Calculated properties

Calculations on CuAuS2F2 in No. 10 (1 + 1 superlattice) with SCAN+rVV10 yield an electronic DOS in a window of about ±0.4 eV centered on the Fermi energy of 0.517 states/eV per atom. With hybrid DFT (HSE06), we obtain for WB2 in R-3m an electronic DOS in a window of about ±0.4 eV centered on the Fermi energy of 0.234 states/eV per atom. With optB86b-vdW, we obtain for Ta6FeRu in No. 38 (1 + 1 superlattice) an electronic DOS in a window of about ±0.4 eV centered on the Fermi energy of 0.724 states/eV per atom. With r2SCAN+SOC, we obtain for YGe3 in No. 63 an electronic DOS in a window of about ±0.4 eV centered on the Fermi energy of 0.301 states/eV per atom. Measurements on Ni (Fm-3m) find an ordered moment of 0.62 μB (for Ni, neutron scattering). With TM, we obtain for γ-nickel an electronic DOS in a window of about ±0.4 eV centered on the Fermi energy of 1.309 states/eV per atom, a near-EF spin polarization of -72.97 % and a max. atomic spin moment ms of 0.689 μB. With r2SCAN-L, we obtain for Ti6TlInN2 in P4/mmm (2 + 2 superlattice) an electronic DOS in a window of about ±0.4 eV centered on the Fermi energy of 1.077 states/eV per atom. Calculations on YGe2 in No. 141 with DFT (r2SCAN) yield an electronic DOS in a window of about ±0.4 eV centered on the Fermi energy of 0.340 states/eV per atom. With DFT (r2SCAN), we obtain for ZrHf2Se in No. 63 an electronic DOS in a window of about ±0.4 eV centered on the Fermi energy of 0.571 states/eV per atom. Calculations on ZrSnS2TeSe in Pc (2 + 2 superlattice) with rVV10 yield an electronic DOS in a window of about ±0.4 eV centered on the Fermi energy of 0.248 states/eV per atom. With rev-vdW-DF2, we obtain for Ti2I5Br in No. 38 an electronic DOS in a window of about ±0.4 eV centered on the Fermi energy of 0.917 states/eV per atom. Calculations on Ti3V3MoFe in No. 148 (2 + 2 superlattice) with DFT (LDA) yield an electronic DOS in a window of about ±0.4 eV centered on the Fermi energy of 1.253 states/eV per atom. Calculations on L12 titanium trialuminide in No. 221 with hybrid DFT (HSE06) yield an electronic DOS in a window of about ±0.4 eV centered on the Fermi energy of 0.445 states/eV per atom. With DFT (PBEsol), we obtain for Ba2Cu2BiAs in No. 164 (2 + 2 superlattice) an electronic DOS in a window of about ±0.4 eV centered on the Fermi energy of 0.280 states/eV per atom. Calculations on Mg4Ru2CuAg in No. 123 (1 + 1 superlattice) with rev-vdW-DF2 yield an electronic DOS in a window of about ±0.4 eV centered on the Fermi energy of 0.496 states/eV per atom. With WC, we obtain for In2Al2N3P in No. 160 an electronic DOS in a window of about ±0.4 eV centered on the Fermi energy of 0.166 states/eV per atom. Calculations on Y3Ru2Zn in No. 123 with DFT (PBEsol) (remark: doubtful: the average over energy may be far from the value at the Fermi level itself, and can even change the other way) yield an electronic DOS in a window of about ±0.4 eV centered on the Fermi energy of 0.625 states/eV per atom. Calculations on Fe4Pt6CoNi in No. 123 (1 + 1 superlattice) with AM05 yield an electronic DOS in a window of about ±0.4 eV centered on the Fermi energy of 1.061 states/eV per atom, a near-EF spin polarization of -40.69 % and a max. atomic spin moment ms of 2.901 μB. With hybrid DFT (HSE06), we obtain for Ru3AsP in No. 164 (2 + 2 superlattice) an electronic DOS in a window of about ±0.4 eV centered on the Fermi energy of 0.400 states/eV per atom. Calculations on W3Ge in No. 223 with DFT (r2SCAN) yield an electronic DOS in a window of about ±0.4 eV centered on the Fermi energy of 0.443 states/eV per atom. Calculations on LuScSe4 in P4mm (1 + 1 superlattice) with DFT (PBEsol) yield an electronic DOS in a window of about ±0.4 eV centered on the Fermi energy of 0.168 states/eV per atom. With DFT (PBEsol), we obtain for Na2TiCrSe4 in No. 10 an electronic DOS in a window of about ±0.4 eV centered on the Fermi energy of 0.434 states/eV per atom, a near-EF spin polarization of 66.35 % and a max. atomic spin moment ms of 2.908 μB. With vdW-DF-cx, we obtain for Y2Ir2AlGa2 in No. 8 an electronic DOS in a window of about ±0.4 eV centered on the Fermi energy of 0.512 states/eV per atom. Calculations on ZrCuSi in Pnma with TM yield an electronic DOS in a window of about ±0.4 eV centered on the Fermi energy of 0.446 states/eV per atom. With LAK, we obtain for Nb2Fe in I4/mcm an electronic DOS in a window of about ±0.4 eV centered on the Fermi energy of 1.051 states/eV per atom.